MS1 run on ordered In0.5Al0.5Sb (space group P-4m2, No. 115) finished: atomic volume = 32.3 Å^3/atom
r²SCAN+D3(BJ) run on LuClI2 (space group P21/m) finished: atomic volume = 34.4 Å^3/atom
PBEsol run on FeCo (space group Amm2, No. 38) (remark: doubtful) finished: atomic volume = 10.0 Å^3/atom; vs experimental value: FeCo (Pm-3m): volume = 11.66 Å³/atom (diffraction)
AM05 run on LaScO3 (space group P63/mmc) finished: atomic volume = 14.8 Å^3/atom; vs experimental value: LaScO3 (Pnma): volume = 13.31 Å³/atom (diffraction)